Q: What does TM give for Heusler MgNi2In (Fm-3m)?
A: The V/N is 14 Å^3/atom.

Q: What does LDA give for Sn (Cmce)?
A: The V/N is 26 Å^3/atom.
In the lab, Sn (I41/amd) shows a volume of 27.06 Å³/atom (298 K, diffraction).

Q: What does r2SCAN+rVV10 give for V2B3 (Cmcm) (+1% uniaxial strain along [100])?
A: The V/N is 8 Å^3/atom.
When unstrained V2B3 (Cmcm) is measured, the volume is 8.41 Å³/atom (diffraction).

Task: estimate the HSE06 result for CdHe2SnF6 (Fm-3m).
Answer: V/N 15 Å^3/atom

Q: What does r2SCAN50 give for ZnO2 (Pa-3)?
A: The V/N is 9 Å^3/atom.

Task: estimate the r2SCAN result for CsCl-type MnRh.
Answer: V/N 14 Å^3/atom
In experiments on it, the volume is 14.10 Å³/atom (diffraction).

Q: What does PET-MAD-S 1.6 (machine-learned potential) give for Ga2Al2AsSb3 (P3m1) (under biaxial strain of +2% in the (11-20) plane)?
A: The V/N is 29 Å^3/atom.

Task: estimate the HSE06 result for MgCdTe2 (Pmc21).
Answer: V/N 35 Å^3/atom

Q: What does vdW-DF3-opt2 give for TaMoCo6 (P4/mmm)?
A: The V/N is 11 Å^3/atom.

Task: estimate the PBEsol result for AgCdAlTe3 (Cm).
Answer: V/N 31 Å^3/atom

Q: What does PET-MAD-S 1.6 (machine-learned potential) give for Pb3CdS4 (R-3m)?
A: The V/N is 25 Å^3/atom.

Q: What does PET-MAD-S 1.6 (machine-learned potential) give for Na3F2Cl (P-3m1)?
A: The V/N is 15 Å^3/atom.

Q: What does LDA give for 1T-SnSe2 (P-3m1) (+1.5% [11-20] uniaxial strain)?
A: The V/N is 25 Å^3/atom.
In experiments on unstrained SnSe2 (P-3m1), the volume is 25.73 Å³/atom (diffraction).

Q: What does PET-OMat-S (machine-learned potential) give for HfV3P2 (I4mm)?
A: The V/N is 14 Å^3/atom.

Q: What does MACE-MPA-0 (machine-learned potential) give for LaPtGe3 (I4mm) (-1.5% [001] uniaxial strain)?
A: The V/N is 21 Å^3/atom.

Task: estimate the OFR2 result for BaCdPt2Al (I-4m2).
Answer: V/N 22 Å^3/atom

Task: estimate the PBEsol result for MoPd2Au2 (P-3m1).
Answer: V/N 16 Å^3/atom

Q: What does optPBE-vdW give for BeZn2Te3 (Imm2)?
A: The V/N is 27 Å^3/atom.

Q: What does PBEsol give for In3GaP3As (Pm) (pressurized to 2 GPa)?
A: The V/N is 24 Å^3/atom.

Task: estimate the r2SCAN result for fluorite CeO2 (under biaxial strain of +1% in the (111) plane).
Answer: V/N 13 Å^3/atom
Experiment gives unstrained CeO2 (Fm-3m) a volume of 13.19 Å³/atom (295 K, diffraction).

Q: What does MACE-MPA-0 (machine-learned potential) give for Ag2TiSe3 (Imm2)?
A: The V/N is 27 Å^3/atom.

Task: estimate the r2SCAN result for Pt4AlGa3Ge4 (P-43m).
Answer: V/N 18 Å^3/atom

Q: What does PET-OMat-S (machine-learned potential) give for LaSc3GaN5 (R3m)?
A: The V/N is 12 Å^3/atom.

Q: What does HSE03 give for Ru2PtNi (Cmmm) (+1.6% biaxial strain in the (100) plane)?
A: The V/N is 13 Å^3/atom.